Within PBE, InGa2P2As (P3m1) is found to have a hole mass (harmonic mean over directions) of 0.092 m_e. PtCu2 (Fd-3m) was studied in EAM (force field), where its volume equals 12.2 Å³/atom. Ca2PI (R-3m) (at 2 GPa) was studied in HSE06@PBE, where its calculated band gap equals 2.27 eV. Within PBEsol, SrZn2Sb2 (P-3m1) is found to have a volume of 26.4 Å³/atom. As measured, it has a volume of 27.06 Å³/atom (diffraction). Within PBE, bcc Mo is found to have a density of states within about 0.2 eV of the Fermi level of 0.632 states/eV per atom, a mean Fermi velocity of 7.748 10⁵ m/s, a Drude plasma energy (mean over directions) of 8.548 eV and a resistivity times mean free path, ρλ (mean over directions) of 6.070 10⁻¹⁶ Ω m². Experiment gives Mo (Im-3m) a plasma energy of 7.5 eV. Experiment gives Mo (Im-3m) a product of resistivity and mean free path of 7.7 10⁻¹⁶ Ω m² (film, 295 K, by Fuchs' model, Fuchs-Sondheimer fit of resistivity against thickness). Within PBEsol+D3, zinc-blende CdS (F-43m) ((001) biaxial strain, ε∥ = +2.4%, ε⊥ = 0) is found to have a hole mass (harmonic mean over directions) of 0.289 m_e, an energy relative to the unstrained cell of 12.03 meV/atom and a mean in-plane stress, positive in tension of 3.119 GPa. As measured, unstrained CdS (phase not stated) has a hole mass of 0.8 m_e (weighted average). Within r2SCAN, AlMo (Cmmm) is found to have a calculated band gap of 0.00 eV. Heusler MgNi2In was studied in PET-OMAD-S (machine-learned potential) (remark: without LO-TO splitting), where its highest zone-center phonon equals 288 cm-1. Within PBEsol, cubic perovskite CsCdF3 (remark: without LO-TO splitting) is found to have a highest zone-center phonon of 374 cm-1. Within LAK, A15 Nb3Ga is found to have a density of states within about 0.2 eV of the Fermi level of 1.415 states/eV per atom. Al2AsSb (P-4m2) was studied in PET-OMat-S (machine-learned potential), where its bulk modulus equals 57 GPa. Within r2SCAN, TiSiO4 (F-43m) is found to have a volume of 20.5 Å³/atom. Within WC, Au2CuIn (P3m1) is found to have a mean Fermi velocity of 9.687 10⁵ m/s. TaW (Pm-3m) was studied in PET-OMAD-S (machine-learned potential), where its transverse speed of sound in a polycrystal equals 1.795 km/s and its elastic Debye temperature equals 236.9 K. marcasite FeS2 (at 10 GPa) was studied in PBEsol, where its electron effective mass equals 1.43 m_e. Sc3GaN4 (I4/mmm) was studied in PBEsol, where its elastic constant C33 equals 374.1 GPa, its elastic constant C44 equals 160.1 GPa, its Poisson's ratio (Hill average) equals 0.219, its longitudinal speed of sound in a polycrystal equals 9.004 km/s, its transverse speed of sound in a polycrystal equals 5.399 km/s and its elastic Debye temperature equals 803.4 K. α-Sn (Fd-3m) (-1% uniaxial strain along [111]) was studied in GFN1-xTB (tight binding), where its energy relative to the unstrained cell equals 0.815 meV/atom and its uniaxial stress, positive in tension equals -0.710 GPa. A15 V3Si (Pm-3n) was studied in SevenNet-0 (machine-learned potential), where its volume equals 13.0 Å³/atom. When it is measured, the volume is 13.15 Å³/atom (diffraction). AlPb (P4/mmm) was studied in PET-OMAD-S (machine-learned potential), where its volume equals 24.1 Å³/atom. Within PBE, Ta2RuAl5 (P4/mmm) is found to have a density of states within about 0.2 eV of the Fermi level of 0.529 states/eV per atom. Within PBEsol, orthorhombic PtSi is found to have a calculated band gap of 0.00 eV. Measurements on it find a band gap of 0 eV (B31, a metal, no gap). Within HSE06@PBE, fluorite-type HgF2 is found to have a calculated band gap of 2.97 eV. InAl3P4 (P-4m2) was studied in PET-OMAD-S (machine-learned potential), where its bulk modulus equals 78 GPa. Within HSE06@PBE, CaAl2Si2-type BaCd2As2 is found to have a calculated smallest direct gap of 0.914 eV. In the lab, it shows a band gap of 0.73 eV (powder, photoluminescence). wurtzite ZnO (P63mc) was studied in SCAN, where its calculated smallest direct gap equals 1.174 eV. When ZnO (P63mc) is measured, the band gap is 3.35 eV (wurtzite, 300 K, direct). Within HSE06, α-GeTe ((0001) biaxial strain, ε∥ = -3%, ε⊥ = 0) (remark: doubtful: the gap is so narrow that the bands may be crossed or inverted) is found to have a calculated smallest direct gap of 0.451 eV. Within Tersoff (force field), wurtzite BeO (at 10 GPa) is found to have a volume of 7.1 Å³/atom. Experiment gives BeO (P63mc) at ambient pressure a volume of 6.90 Å³/atom (diffraction). Within CHGNet 0.3.0 (machine-learned potential), fluorite-type AuIn2 (-3% (001) biaxial strain) is found to have a volume of 24.8 Å³/atom. Experiment gives unstrained AuIn2 (Fm-3m) a volume of 22.91 Å³/atom (diffraction). TiTaC2 (P4/mmm) was studied in r2SCAN, where its resistivity from phonons at 300 K (in the basal plane) equals 15.79 μΩ cm, its resistivity from phonons at 300 K (along c) equals 14.54 μΩ cm, its electron-phonon coupling constant λ equals 0.530 and its electrons' mean free path at 300 K equals 6.404 nm. dolomite-type CaB2SnO6 was studied in PBEsol, where its lowest optical phonon at the zone centre (negative if imaginary) equals 164.0 cm⁻¹, its mean lattice thermal conductivity at 300 K equals 10.38 W/(m K), its lattice thermal conductivity across the c axis at 300 K equals 12.01 W/(m K), its lattice thermal conductivity along the c axis at 300 K equals 7.103 W/(m K) and its mean lattice thermal conductivity at 300 K with a single isotope of each element equals 10.63 W/(m K). AuCu3-type ScIn3 (Pm-3m) was studied in PBEsol (remark: doubtful), where its mean Fermi velocity equals 5.940 10⁵ m/s. Within PBEsol, Hf2AlNbN4 (I-4m2) is found to have a formation energy of -1.45 eV/atom.